First-principles data

r²SCAN+SOC gives RaF2 (Fm-3m) a V/N of 21.7 A^3/atom. In the lab, it shows a volume of 21.52 Å³/atom (diffraction).

DFT-PBEsol predicts that zinc-blende HgTe (+2% [111] uniaxial strain) has a V/N of 34.9 A^3/atom. As measured, unstrained HgTe (F-43m) has a volume of 34.01 Å³/atom (diffraction).

Stillinger-Weber (force field) predicts that Cd3S3TeZn (R3m, No. 160) has a V/N of 25.6 A^3/atom.

SCAN+rVV10 predicts that Ba3SSe2 (Immm) has a V/N of 35.0 A^3/atom.

r²SCAN+D3(BJ) gives Ba4Te3S (Pm-3m) a V/N of 40.9 A^3/atom.

DFT-PBEsol gives zirconium palladium telluride (ZrPdTe4) (P-3m1, No. 164) a V/N of 26.5 A^3/atom.

DFT-HSE06 gives yttrium indium sulfide (Y2In2S) (R-3m, No. 166) a V/N of 26.4 A^3/atom.

rev-vdW-DF2 predicts that Ca2Ge2SeTe3 (Pm, No. 6) has a V/N of 29.1 A^3/atom.